First-principles data

PBEsol predicts that TaSiGe (P3112) has a cell volume per atom of 15.0 A^3/atom. PBEsol gives orthorhombic BaSiO3 (-1.2% (001) biaxial strain) a median optical transition energy of 10.79 eV, an energy relative to the unstrained structure of 2.146 meV atom⁻¹ and an average of the two in-plane principal stresses (tension taken as positive) of -1.641 GPa. r2SCAN predicts that orthorhombic Sr9Cd4Bi9 (Pbam, No. 55) (-1% (010) biaxial strain) has a density of states within about 0.4 eV of the Fermi energy of 0.264 states/eV per atom, an energy relative to the unstrained structure of 1.341 meV atom⁻¹ and an average of the two in-plane principal stresses (tension taken as positive) of -0.656 GPa. PBEsol gives orthorhombic RbTe (Pbam, No. 55) (uniaxial [100] strain of +2.4%) a longest Rb bond length in the first coordination shell of 3.961 Å and a mean strain normal to the load axis of -0.466 %. r2SCAN predicts that tetragonal HfMn2Ga5 (I4/mmm, No. 139) (ferromagnetic) has a formation energy per atom of -0.33 eV atom⁻¹. MS-B86bl predicts that orthorhombic PdSiS (Pca21, No. 29) has a calculated lowest direct band-gap energy E_dir of 1.089 eV. r²SCAN+rVV10 predicts that WCuAl (Imma) has a cell volume per atom of 13.2 A^3/atom. r2SCAN gives cubic AgAl (Pm-3m, No. 221) a cell volume per atom of 16.4 A^3/atom. As measured, AgAl (R-3m) has a volume of 17.18 Å³/atom (diffraction).